DFT results

When a 2D slab of B4N3P (R-3m, No. 166) (5 layers) is calculated with r2SCAN (remark: doubtful), the ionization potential is 5.96 eV.
When a Se_S center (site 2 of 5) in a sheet of ordered Hf0.4Zr0.6S2 (1 in 20) is calculated with PBE, the ionization potential is 6.38 eV.
We ran LDA on a sheet of Ge2PBr and found that its ionization potential is 5.76 eV.
We ran r2SCAN on a 2D slab of 3R-moly disulfide (R3m, No. 160) (3 layers) (remark: doubtful) and found that its ionization potential is 5.50 eV. As measured, MoS2 (2H monolayer, P63/mmc) has an ionisation energy of 6.02 eV (monolayer, UPS).
When the (10-10) wurtzite aluminium arsenide surface (13.9 Å film) is calculated with LDA, the ionization potential is 5.51 eV. In the lab, AlAs (F-43m) shows an ionisation energy of 6 eV.
We ran r2SCAN on a 2D slab of ordered Sn0.5Ge0.5HfO3 (remark: doubtful) and found that its ionization potential is 6.24 eV.
When a 2D slab of anhydrous magnesium chloride (MgCl2) (Pmma, No. 51) (2 layers) is calculated with rev-vdW-DF2, the ionization potential is 7.71 eV.
We ran revTPSS on the (11-20) 9R-zinc monosulfide surface (7.5 Å film) and found that its ionization potential is 6.12 eV. Experimentally, ZnS (phase not stated) has an ionisation energy of 7.5 eV (photothreshold).
When the (11-20) KO3Cl phase II surface (R3m, No. 160) (11.4 Å film) is calculated with r2SCAN, the ionization potential is 6.78 eV.
When the (0001) Sr3CrN3 surface (P63/m, No. 176) (10.5 Å film) is calculated with PBE (remark: doubtful), the ionization potential is 2.50 eV.
We ran r2SCAN+D3(BJ) on a 2D slab of SnSSe (Cm, No. 8) (1 layer) (remark: doubtful) and found that its ionization potential is 6.36 eV.
We ran HSE06 on the (001) rock-salt lead monotelluride surface (16.1 Å film) and found that its ionization potential is 4.77 eV. As measured, PbTe (Fm-3m) has an ionisation energy of 5 eV (sum of gap and electron affinity).